When NiLa3O (Pm-3m) is calculated with GGA-PBEsol, the average volume per atom is 23.3 Å³/atom.
When WO3 (P21/c) is measured, the volume is 13.22 Å³/atom (diffraction). When monoclinic WO3 (P21/c) is calculated with HSE06 (remark: doubtful), the average volume per atom is 13.8 Å³/atom.
We ran TM on Mg2Sc2Zr (I4/mmm, #139) and found that its average volume per atom is 23.0 Å³/atom.
We ran GGA-PBEsol on AgGa5Te8 (P-42m) and found that its average volume per atom is 30.1 Å³/atom.
When Zr4CN3 (R-3m, #166) (at 6 GPa) is calculated with r²SCAN, the average volume per atom is 12.0 Å³/atom.
When ordered BeSn0.5Si0.5P2 (I-4, #82) (+1% biaxial strain in the (001) plane) is calculated with GGA-PBEsol, the average volume per atom is 18.2 Å³/atom.
We ran HISS on V3W2Al (P4/mmm, #123) and found that its average volume per atom is 14.1 Å³/atom.
We ran LDA on Ba2GaO4 (I4/mmm, #139) and found that its average volume per atom is 14.5 Å³/atom.
We ran PET-OMat-S (machine-learned potential) on Ti2RhPtAl2 (P-6m2, #187) and found that its average volume per atom is 15.2 Å³/atom.
When cubic spinel In5AgS8 (F-43m, #216) is calculated with HSE06, the average volume per atom is 23.0 Å³/atom.
When RbNa2P (Pmmn, #59) is calculated with PBEsol+D3(BJ), the average volume per atom is 27.2 Å³/atom.
When ordered Hg0.75Zn0.25Se0.5Te0.5 (Amm2, #38) is calculated with PBE0, the average volume per atom is 30.5 Å³/atom.
When Zr3S4Te2 (P-3m1, #164) (-1% biaxial strain in the (0001) plane) is calculated with r²SCAN+rVV10, the average volume per atom is 25.1 Å³/atom.
When ordered Hf0.75Ti0.25RhBi (P-43m, #215) is calculated with GGA-PBEsol, the average volume per atom is 20.9 Å³/atom.
When MgPb3Sn2S6 (C2/m, #12) (at 4 GPa) is calculated with r²SCAN, the average volume per atom is 23.1 Å³/atom.
When ordered Cd0.75Mg0.25S (Amm2, #38) is calculated with r²SCAN, the average volume per atom is 24.7 Å³/atom.